{"compound": "Zn2Ge", "space_group": "No. 225", "method": "WC", "V/N [Å³/atom]": 18}
{"compound": "kesterite-type copper zinc germanium sulfide", "lab value": "band gap 2.25 eV (single crystal, spectroscopic ellipsometry at room temperature)", "method": "HSE06", "computed min. direct gap [eV]": 1.905}
{"compound": "NiCuTe", "space_group": "F-43m", "method": "MGGAC", "density of states within about 0.2 eV of the Fermi energy [states/eV per atom]": 0.519, "⟨v_F⟩ [10⁵ m/s]": 6.033}
{"compound": "zinc silicon nitride (ZnSiN2)", "space_group": "No. 122", "system": "-1% (001) biaxial strain", "method": "PET-OMAD-S (machine-learned potential)", "strain energy [meV atom⁻¹]": 1.735, "avg. in-plane stress (+ = tension) [GPa]": -2.745}